Calculated properties

Compound  Symmetry  Case  experiment  Method  Remark  Result
Ge1 N8 Si5  R-3m, rhombohedral  pressurized to 6 GPa  -  GFN1-xTB (tight binding)  doubtful  orientationally averaged effective hole mass (harmonic average) 3.148 m_e
zinc-blende hafnium carbide  F-43m, cubic  -  -  PBEsol  -  calculated bandgap energy 0.19 eV
Si8Ge7C  F-43m  +2% biaxial strain in the (001) plane, other dimensions held  -  PET-MAD-S 1.6 (machine-learned potential)  -  total energy per atom referenced to zero strain 9.476 meV/atom; avg. in-plane stress (+ = tension) 3.686 GPa
AlInO3  P63/mmc  -  -  PBE  without LO-TO splitting  highest Γ-point phonon frequency 736 cm-1
cubic silver tantalate  -  (001) biaxial strain, ε = -2%  -  CHGNet 0.3.0 (machine-learned potential)  -  lowest q = 0 optical phonon frequency ν_opt (minus sign if imaginary) -180.4 cm-1
C3 Ge3 Si2  Pm, monoclinic  -  -  PBEsol  -  average volume per atom 13.7 A^3/atom
Mo1 Te4 W1  P-3m1, trigonal  (0001) biaxial strain, ε = +1.5%  -  GLLB-SC  -  calculated direct gap Eg,dir 1.061 eV
wurtzite magnesium oxide  -  -  MgO (rock salt, Fm-3m): bulk modulus 162.8 GPa (single crystal, 300 K, Brillouin light scattering with XRD)  rigid-ion Morse (force field)  -  bulk modulus B 115 GPa
Ge1 Se6 Sr1 Te1  P312, trigonal  -  -  PBE  -  heat of formation -0.29 eV/atom
Ga6Te3Se2S  -  sheet, +1% biaxial strain in its plane  -  MACE-MPA-0 (machine-learned potential)  -  total energy per atom referenced to zero strain 1.237 meV/atom; mean in-plane 2D stress (positive = tensile) 0.506 N/m
Pb4 S1 Se2 Te1  Cm, monoclinic  -  -  r2SCAN+rVV10  doubtful: it includes the strain energy of another functional's geometry  heat of formation -0.64 eV/atom
Al3 In2 N5  R-3m, rhombohedral  -  -  PBE  doubtful  orientationally averaged effective hole mass (harmonic average) 0.778 m_e
ilmenite-type SnMnO3  R-3  at 7.5 GPa  SnMnO3 (R-3) at ambient pressure: volume 12.02 Å³/atom (diffraction)  PET-OMat-S (machine-learned potential)  -  average volume per atom 12.0 A^3/atom
lithium metathioborate  P3m1, trigonal  -1% strain applied along the [0001] axis  -  GW (G0W0 from PBE)  -  calculated direct gap Eg,dir 2.506 eV
Ba2 F6 Mg1  P-3m1, trigonal  -  -  PBE  -  heat of formation -3.59 eV/atom
CaTiCl5  C2/c  -  -  PBEsol  -  a-axis lattice constant 10.94 Å; length of lattice vector b 7.793 Å; c-axis lattice parameter 9.253 Å; calculated density 2.447 g/cm^3; ⟨dNN⟩ 2.424 Å; conventional unit cell angle β 114.2 °
Ca2 Cu1 O4 Sb1  P4/mmm, tetragonal  pressurized to 20 GPa  -  PBE  -  (V − V0)/V0 -15.59 %
Hf1 O6 Sr2 Ti1  Amm2, orthorhombic  -  -  SevenNet-0 (machine-learned potential)  -  bulk modulus B 131 GPa
S2 Si1 Ta2  -  ultrathin sheet  -  PBE  -  workfunction 5.18 eV
rhombohedral barium titanate  -  (10-10) biaxial strain, ε = -0.8%  unstrained BaTiO3 (P4mm): smallest direct gap 3.05 eV (298 K, optical absorption)  WC  -  calculated direct gap Eg,dir 2.325 eV
Cl4 Pb1 Sr1  R-3m, rhombohedral  -  -  PBEsol  doubtful: it includes the strain energy of another functional's geometry  heat of formation -1.87 eV/atom
Cd2 S3 Se1 Zn2  Pmm2, orthorhombic  -  -  MS2  doubtful: it includes the strain energy of another functional's geometry  heat of formation -0.65 eV/atom
Co1 Ge1 Ni1 Si1  Pmmm, orthorhombic  pressurized to 6 GPa  -  PBE  -  density of states N(E) averaged over approximately EF ± 0.2 eV 0.563 states/eV per atom; average electron speed at the Fermi level 4.686 10⁵ m/s
Cd1 S2 Zn1  P63mc, hexagonal  (10-10) biaxial strain, ε = -2%  -  GLLB-SC  -  orientationally averaged effective hole mass (harmonic average) 0.517 m_e